With GGA-PBEsol, we obtain for m-ZrO2 (-4.5% biaxial strain parallel to (001)) a hole mass (harmonic mean over directions) of 1.000 m_e, an energy relative to the unstrained cell of 59.72 meV/atom and a mean in-plane stress, positive in tension of -18.46 GPa.
With LDA (VWN), we obtain for ZrTiSi2 in Cmmm (remark: doubtful) a mean Fermi velocity of 3.773 10⁵ m/s.
Calculations on L10 NiPt in P4/mmm with MEAM (force field) yield a volume of 13.0 Å³/atom.
With PET-OMat-S (machine-learned potential), we obtain for δ-NbN (at a pressure of 7.5 GPa) a volume of 10.8 Å³/atom. In the lab, NbN (Fm-3m) at ambient pressure shows a volume of 10.57 Å³/atom (diffraction).
Calculations on cubic Ga-Li compound Ga3Li in No. 221 (-2.4% biaxial strain parallel to (111)) with GGA-PBEsol yield a density of states within about 0.2 eV of the Fermi level of 0.329 states/eV per atom, an energy relative to the unstrained cell of 5.459 meV/atom and a mean in-plane stress, positive in tension of -2.531 GPa.
With HSEsol, we obtain for monoclinic ordered K0.5Na0.5CrSe2 in No. 12 (FM spin arrangement) a calculated band gap of 1.47 eV.
With r²SCAN, we obtain for pyrite-type RuS2 (at a pressure of 6 GPa) a lattice constant a of 5.575 Å, a density of 6.333 g/cm³, a mean distance to the nearest neighbour of 2.222 Å, a shortest distance from Ru to its first shell of neighbours of 2.336 Å, a longest distance from Ru to its first shell of neighbours of 2.336 Å and a change in volume of -3.013 %. As measured, RuS2 (laurite, Pa-3) at ambient pressure has a = 5.57 Å (artificial crystals, X-ray diffraction). As measured, RuS2 (laurite, pyrite type, Pa-3) at ambient pressure has a density of 6 g/cm³.
With PBE+D3(BJ), we obtain for hexagonal titanium molybdenum sulfide (TiMoS4) in No. 187 (+1.5% strain along [1-100], no Poisson relaxation) a mean distance to the nearest neighbour of 2.414 Å, a shortest distance from Ti to its first shell of neighbours of 2.412 Å and a longest distance from Ti to its first shell of neighbours of 2.415 Å.
With GGA-PBE, we obtain for cubic Hf-Ag compound HfAg3 in No. 221 a formation energy of 0.20 eV/atom.
Calculations on Sr4RhSbO8 in C2/m with MACE-MPA-0 (machine-learned potential) yield a shear modulus (Hill average) of 57.44 GPa and a Young's modulus (Hill average) of 145.8 GPa.
With GGA-PBE, we obtain for trigonal Rh-Pt compound RhPt2 in No. 164 (+2.25% biaxial strain parallel to (0001)) a density of states within about 0.2 eV of the Fermi level of 1.891 states/eV per atom, a mean Fermi velocity of 3.524 10⁵ m/s, an energy relative to the unstrained cell of 16.45 meV/atom and a mean in-plane stress, positive in tension of 7.862 GPa.
Calculations on cubic vanadium titanium oxide (VTiO3) in No. 221 (at a pressure of 4 GPa) with PBE+U yield a net magnetic moment of 0.60 μB/atom.
With GGA-PBEsol, we obtain for rhombohedral MgB2ZrO6 in No. 148 (-1.5% biaxial strain parallel to (0001)) (remark: doubtful) a mean electron effective mass of 2.42 m_e.
With GGA-PBEsol, we obtain for a two-dimensional crystal of TeI a hole mass (harmonic mean over directions) of 1.044 m_e.
Calculations on orthorhombic Nb-Mo compound NbMo in No. 65 (at a pressure of 16 GPa) with GGA-PBE yield a lowest optical phonon at the zone centre (negative if imaginary) of 202.1 cm⁻¹.
Calculations on trigonal magnesium cadmium zinc oxide (Mg3CdZn2O6) in No. 156 (uniaxial strain ε = +1% along [11-20]) with PBE+D3(BJ) yield a calculated smallest direct gap of 0.623 eV.
Calculations on rhombohedral ordered Ge0.625Si0.375 in No. 160 (uniaxial strain ε = +1.5% along [0001]) with LAK yield a volume of 22.9 Å³/atom.
Calculations on cubic ruthenium nickel silicide (RuNi2Si) in No. 225 with MACE-MPA-0 (machine-learned potential) yield an elastic constant C11 of 121.2 GPa, an elastic constant C12 of 222.7 GPa and an elastic constant C44 of -7.40 GPa.
Calculations on L12 ScGa3 in No. 221 with SCAN yield a formation energy of -0.59 eV/atom.
Calculations on tetragonal Fe-Co-Ni compound Fe3Co2Ni in No. 123 with GGA-PBEsol (remark: doubtful: it includes the strain energy of another functional's geometry) yield a formation energy of 0.04 eV/atom.
With GGA-PBEsol, we obtain for LaYTi2O6 in P4/mmm (at 3 GPa) a change in volume of -1.424 %.
Calculations on monoclinic ordered Zr1.5Ti1.5CN2 in No. 8 with PET-MAD-S 1.6 (machine-learned potential) yield a lowest optical phonon at the zone centre (negative if imaginary) of 154.7 cm⁻¹.
Calculations on Si in Ia-3 with r²SCAN yield a transverse speed of sound in a polycrystal of 5.438 km/s and an elastic Debye temperature of 676.0 K. Measurements on Si (Ia-3) find a Debye temperature of 517 K (polycrystal, calorimetric, low-temperature heat capacity). Measurements on Si (Fd-3m) find a transverse speed of sound of 5.4 km/s.
Calculations on rhombohedral GeSb2Te4 in No. 166 (uniaxial strain ε = -2.25% along [1-100]) with DFT-LDA yield a density of states within about 0.2 eV of the Fermi level of 0.344 states/eV per atom, an energy relative to the unstrained cell of 2.099 meV/atom and a uniaxial stress, positive in tension of -0.985 GPa.
With GGA-PBEsol, we obtain for Au2PdSn in P-6m2 (remark: doubtful: the cell is unstable against strain in DFT) an elastic constant C11 of 101.6 GPa, an elastic constant C12 of 126.1 GPa, an elastic constant C13 of 107.2 GPa, an elastic constant C33 of 156.5 GPa and an elastic constant C44 of 31.54 GPa.
Calculations on trigonal TiSiC2 in No. 156 with PET-OMat-S+D3(BJ) (machine-learned potential) yield a shear modulus (Hill average) of 76.57 GPa, a Young's modulus (Hill average) of 201.7 GPa, an elastic constant C11 of 335.8 GPa, an elastic constant C12 of 115.0 GPa, an elastic constant C13 of 102.4 GPa and an elastic constant C33 of 341.8 GPa.
With DFT-LDA, we obtain for orthorhombic ordered Cd0.5Zn0.5S0.5Se0.5 in No. 25 a bulk modulus of 70 GPa.
Calculations on hexagonal manganese bismuth arsenide (Mn4Bi3As) in No. 187 with MACE-MPA-0 (machine-learned potential) (remark: without LO-TO splitting) yield a highest zone-center phonon frequency of 215 cm-1.
Calculations on cubic BaTiO3 (-1% biaxial strain parallel to (111)) with GGA-PBE yield a lattice constant a of 4.010 Å, a density of 6.007 g/cm³, a mean distance to the nearest neighbour of 2.168 Å, a shortest distance from Ti to its first shell of neighbours of 2.005 Å, a longest distance from Ti to its first shell of neighbours of 2.005 Å and a strain normal to the (111) plane of 0.530 %. When unstrained BaTiO3 (cubic perovskite, Pm-3m) is measured, the density is 6 g/cm³. When unstrained BaTiO3 (cubic, Pm-3m) is measured, a = 4.009 Å (above 120 C).
With r²SCAN, we obtain for Sr2RuPbO6 in I4/m a volume of 13.7 Å³/atom.
With GGA-PBE, we obtain for cubic barium zirconium niobium oxide (Ba2ZrNbO6) in No. 225 a lowest optical phonon at the zone centre (negative if imaginary) of 102.2 cm⁻¹.
Calculations on CaPd2P2 in I4/mmm with r²SCAN (remark: doubtful: it includes the strain energy of another functional's geometry) yield a formation energy of -0.91 eV/atom.